DFT results

MoWS2Te2 (P-6m2), As_S center, 1 out of 8 / rev-vdW-DF2 / lattice constant a: 3.352 Å / lattice constant c: 13.10 Å / mean distance from the doped site to its 3 nearest neighbours: 2.576 Å / change in volume per atom: -0.260 %
BAs, As_B⁰ center in a sheet, 32-atom host supercell / PBEsol (remark: doubtful) / electron affinity: 4.17 eV
W4Se7Te (P3m1), I substituting for Se (site 7 of 7), 1 in 21 / GFN1-xTB (tight binding) / calculated widest gap near the Fermi level: 0.493 eV / calculated gap between filled and empty levels: 0.000 eV
ordered Sn0.5Ge0.5Se2 (I-4), Ga_Sn center, +1.5% (001) epitaxial strain, dopant fraction 1/5 / HSE06 / calculated widest gap near the Fermi level: 2.020 eV / calculated gap between filled and empty levels: 0.176 eV / net spin moment of the cell: 1 μB / largest spin moment on one atom: 0.069 μB
CsLi3S2 (P-3m1) / mBJ / electron effective mass: 0.57 m_e
molybdenum sulfide MoS2, two-dimensional structure / PBE / electron affinity: 4.34 eV
zinc-blende AlP, (110) facet, t_film = 3.9 Å / PBE / mean distance to the nearest neighbour: 2.303 Å / distance between the film's outermost nuclei: 2.305 Å / shortest distance between two atoms: 2.303 Å
calcium antimonide CaSb2 (P2_1/m), (010) facet, t_film = 6.4 Å / PW91 / calculated band gap: 0.00 eV [experiment: bulk CaSb2 (P21/m): band gap 0 eV (a metal, no gap)]
iron cobalt boride FeCoB2 (Pmc2_1), (010) facet, t_film = 11.7 Å / PBEsol / surface energy: 3.51 J/m2
CrSBr (Pmmn) / r²SCAN+rVV10 / largest spin moment on one atom: 3.013 μB [experiment: ordered moment 3.09 μB (orthorhombic FeOCl-type, for Cr, 1.8 K, neutron powder diffraction)]
ZnCdAsCl (R3m), Va_Zn⁰ center, 28-atom supercell, referenced to the pure elements / PBEsol / formation energy: 1.76 eV
TaWMo (Fmm2), (100) surface, 6.4 Å film / PBE / work function: 4.02 eV
NiAs-type CrSe, (10-10) facet, t_film = 13.1 Å / PBE (remark: not the ground state) / mean distance to the nearest neighbour: 2.636 Å / distance between the film's outermost nuclei: 12.09 Å / shortest distance between two atoms: 2.623 Å
magnesium cadmium zinc oxide MgCdZn2O4 (P3m1), (11-20) facet, t_film = 6.6 Å / LDA / electron affinity: 4.43 eV
cadmium mercury zinc selenide Cd3HgZnSe5 (Cm) / HSE06@PBE / calculated widest gap near the Fermi level: 1.093 eV / calculated gap between filled and empty levels: 1.093 eV
hafnium vanadium sulfide HfVS4 (P2/m) / LDA / magnetic moment: 0.14 μB/atom
In2CuIrSn2 (R-3m) / MACE-MPA-0 (machine-learned potential) / lowest optical phonon at the zone centre (negative if imaginary): 50.39 cm⁻¹
aluminum gallium phosphide Al2GaP3 (Cmc2_1) / WC (remark: doubtful: it includes the strain energy of another functional's geometry) / formation energy: -0.53 eV/atom
GeBiSbSe4 (R3m) / r²SCAN+rVV10 / calculated band gap: 0.29 eV
ordered In0.5Ga0.5Se (P3m1), two-dimensional structure, 3 layers thick / PBEsol+D3 (remark: doubtful) / ionization potential: 5.13 eV
iridium platinum palladium silicide IrPtPd2Si4 (Pm) / r2SCAN / lattice constant a: 5.533 Å / lattice constant b: 3.520 Å / lattice constant c: 6.043 Å
MoWS3Te (P3m1), S_Mo⁰ center (site 1 of 2), 36-atom supercell, referenced to the pure elements / RPBE (remark: doubtful: it includes the strain energy of another functional's geometry) / formation energy: 6.22 eV
SrCuNiAs2 (I-4m2), Ge substituting for As, 1 in 10 / PBE+rVV10L (remark: doubtful: it includes the strain energy of another functional's geometry) / substitution energy: 0.23 eV
BiCs2SbO4 (C2), N_O center (next to 1 Sb), 6.25% N doping / rSCAN / net spin moment of the cell: 1 μB / largest spin moment on one atom: 0.354 μB